Simulation summary

GGA-PBEsol run on Sn2InCuP4 (space group I-4, No. 82), uniaxial [001] strain of +2.4%, laterally clamped (remark: doubtful: the gap is so narrow that the bands may be crossed or inverted) finished: theoretical band gap = 0.03 eV
DFT-LDA run on Pb3Se2Te (space group C2/m), +1% biaxial strain in the (001) plane finished: average volume per atom = 29.5 Å³/atom
GGA-PBE run on SnZr3 (space group Fm-3m, No. 225), uniaxial [111] strain of +4.5% finished: average volume per atom = 22.8 Å³/atom; vs experiment: unstrained SnZr3 (Pm-3n): volume = 22.31 Å³/atom (diffraction)
PET-OMat-S (machine-learned potential) run on rutile cobaltous fluoride finished: G_Hill = 36.27 GPa, aggregate Young's modulus Y (VRH) = 96.72 GPa, Hill-averaged Poisson ratio = 0.334, longitudinal acoustic velocity (polycrystalline average) = 5.725 km s⁻¹, transverse acoustic velocity vT in polycrystalline form = 2.861 km s⁻¹, Debye temperature from elastic constants = 416.1 K; vs experiment: shear modulus = 39.22 GPa (rutile, 298 K, Hill average from single-crystal elastic constants, resonance), Poisson's ratio = 0.347 (rutile, 298 K, Hill average from single-crystal elastic constants, ultrasonic pulse), longitudinal speed of sound = 5.916 km/s (rutile, 298 K, isotropic Hill average from single-crystal elastic constants, ultrasonic pulse), transverse speed of sound = 2.92 km/s (rutile, polycrystal), Debye temperature = 428.1 K (rutile, 298 K, from elastic constants, from Hill average sound velocities at room temperature, resonance)
PBE+U run on TlVGe2O6 (space group C2/c) finished: total magnetic moment per atom = 0.20 μB per atom
DFT-LDA run on Ni3PtSi4 (space group Pm, No. 6) finished: electronic DOS in a window of about ±0.2 eV centered on the Fermi energy = 0.270 states/eV per atom
LAK run on W4Mo3 (space group Fmmm), +0.5% biaxial strain in the (001) plane finished: theoretical band gap = 0.00 eV
GGA-PBEsol run on Ta2LaNaO6 (space group P4/mmm, No. 123) finished: density = 8.053 g/cc, mean nearest-neighbor separation = 2.153 Å, lattice parameter a = 4.005 Å, lattice constant c = 7.969 Å, mean bond length between the Na site and its 12 nearest neighbours = 2.880 Å
optB88-vdW run on LuAl3C3 (space group P63/mmc), on the lattice of ScAl3C3 finished: electronic DOS in a window of about ±0.4 eV centered on the Fermi energy = 0.034 states/eV per atom
PET-OMat-S+D3(BJ) (machine-learned potential) run on vanadous chloride (space group C2/m, No. 12), (001) plane strained biaxially by -3% (remark: doubtful: it relaxed to a cell whose proportions differ from the given one's by over 8%) finished: average volume per atom = 20.1 Å³/atom
GGA-PBEsol run on Zn3CdSO3 (space group Pm, No. 6), (001) plane strained biaxially by -0.75% finished: energy relative to the unstrained structure = 0.590 meV per atom, mean biaxial stress (tension positive) = -0.844 GPa
PET-MAD-S 1.6 (machine-learned potential) run on ScInF6 (space group P-3m1, No. 164) finished: average volume per atom = 12.4 Å³/atom
r²SCAN run on ordered Ge0.5Si0.5O2 (space group I-4m2, No. 119), in the ZrSiO4 lattice finished: effective mass of electrons = 0.26 mₑ
GGA-PBE run on zinc-blende copper monoiodide, (111) plane strained biaxially by -1% finished: lattice parameter a = 6.085 Å, density = 5.617 g/cc, mean nearest-neighbor separation = 2.634 Å, shortest I–X distance (X in the first shell) = 2.634 Å, distance from iodine to the furthest atom in its first coordination sphere = 2.638 Å, out-of-plane strain ε⊥ for the (111) orientation = 0.765 %; vs experiment: unstrained CuI (marshite, F-43m): density = 5.67 g/cm³; unstrained CuI (marshite, sphalerite type, F-43m): a = 6.051 Å (299 K, X-ray diffraction)
rev-vdW-DF2 run on LiGaO2 (space group P4mm) finished: lattice parameter a = 3.792 Å, lattice constant c = 3.777 Å, density = 3.322 g/cc, mean nearest-neighbor separation = 1.897 Å; vs experiment: LiGaO2 (orthorhombic, Pna21): density = 4.175 g/cm³
GGA-PBE run on NiCoB2 (space group P4/mmm, No. 123) finished: ħω_p,c = 5.446 eV, ρ0λ averaged over transport directions = 7.508 10⁻¹⁶ Ω m², (ρλ)_ab = 6.744 10⁻¹⁶ Ω m², bulk resistivity × MFP, c direction = 9.708 10⁻¹⁶ Ω m²
PET-OMat-S+D3(BJ) (machine-learned potential) run on rutile-type zirconium(IV) oxide (space group P42/mnm, No. 136), (100)-plane biaxial strain: +2.4%, cell clamped out of plane finished: energy relative to the unstrained structure = 21.32 meV per atom, mean biaxial stress (tension positive) = 10.49 GPa
PBE+U run on NiCr3Ag4O8 (space group P2/m, No. 10) finished: largest single-site spin moment (m_max) = 2.960 Bohr magnetons
r²SCAN run on B1 scandium(III) nitride finished: density = 4.270 g/cc, mean nearest-neighbor separation = 2.255 Å, lattice parameter a = 4.510 Å, mean bond length between the Sc site and its 6 nearest neighbours = 2.255 Å; vs experiment: density = 4.21 g/cm³ (B1), a = 4.502 Å (rocksalt)
GGA-PBE run on ZnMnNa2As2 (space group P-4m2, No. 115) finished: ΔEf = -0.41 eV atom⁻¹
MACE-MPA-0+D3(BJ) (machine-learned potential) run on SnGe3Si2N8 (space group Pm, No. 6), (010) plane strained biaxially by +1% finished: energy relative to the unstrained structure = 2.702 meV per atom, mean biaxial stress (tension positive) = 3.422 GPa
r²SCAN run on cubic calcium titanium trioxide, at 1.5 gigapascals (remark: doubtful) finished: hole effective mass (harmonic mean over directions) = 1.144 mₑ
GGA-PBE run on ordered AlP0.5As0.5 (space group Pmn21, No. 31) finished: ΔEf = -0.55 eV atom⁻¹
PET-OMat-S (machine-learned potential) run on TaZr2NbO8 (space group P-4m2) finished: average volume per atom = 11.2 Å³/atom